hexagonal Na3Bi [P63/mmc, No. 194], (0001) surface plane, 19.3 Å thin film by WC (remark: doubtful: it includes the strain energy of another functional's geometry) -> surface energy 0.3 J/m²
In3PAsSb [Imm2, No. 44], (100) surface plane, 6.5 Å thin film by HSE06 -> ionization potential 5.1 eV
beta-Si3N4, (0001) surface plane, 4.4 Å thin film by PBE+D3(BJ) -> ionization potential 5.8 eV
CoAl3 [R-3m, No. 166], (11-20) surface plane, 7.0 Å thin film by r²SCAN -> net magnetic moment 0.3 μB per atom
rhombohedral MoS2, atomically thin sheet, 5 ML by PBE (remark: doubtful) -> electron affinity 4.1 eV [measured: MoS2 (P63/mmc): electron affinity = 4 eV]
Mg2ZnO3 [Immm], (001) surface, 18.1 Å film by PET-OMAD-S (machine-learned potential) -> surface energy 2.2 J/m²
alpha-GeSe [Pnma, No. 62], atomically thin sheet, 2 ML by LDA -> electron affinity 3.8 eV [measured: GeSe (Pnma): electron affinity = 4.27 eV (ionisation energy less the band gap)]
Al2AsSb [R3m], neutral As-on-Sb antisite, 28-atom cell, from the pure elements by WC (remark: doubtful: it includes the strain energy of another functional's geometry) -> formation energy -0.6 eV